At the DFT (PBE) level, Cd2 S1 Se1 (space group R3m, No. 160) shows a theoretical smallest direct gap of 0.617 eV. At the HSE06@PBE level, Mg1 O2 Zn1(11-20) surface (space group P-6m2, No. 187) (8.8 Å slab) shows a theoretical smallest direct gap of 3.857 eV. Experiment gives Mg1 O2 Zn1 (alloy, P63mc) a band gap of 4.5 eV (film).